SnGe₄Si₇ (space group P3m1), +3% biaxial strain in the (0001) plane; PBEsol; mean atomic volume: 23.0 A^3/atom
orthorhombic Bi₂Se₃, -0.75% uniaxial strain along [010]; r²SCAN; mean atomic volume: 29.6 A^3/atom; vs experimental value: unstrained Bi2Se3 (Pnma): volume = 28.11 Å³/atom (diffraction)
TiPSe (space group Immm); PBEsol; formation energy: -1.06 eV atom⁻¹
InSnAs (space group I4mm); PET-OMat-S (machine-learned potential); bulk elastic modulus: 28 GPa
CrMoN₂ (space group P4/mmm), at 9 GPa; LDA; calculated band gap: 0.00 eV
NaAl₂S₃I (space group Cm), on the lattice of AgAl2S3I; mBJ; calculated band gap: 3.27 eV
1T-TiS₂, +2% uniaxial strain along [0001], other dimensions held; r²SCAN (remark: doubtful: the gap is so narrow that the bands may be crossed or inverted); calculated minimum direct band gap: 0.635 eV
CdZn₇ (space group Fm3̄m); r²SCAN; mean atomic volume: 15.4 A^3/atom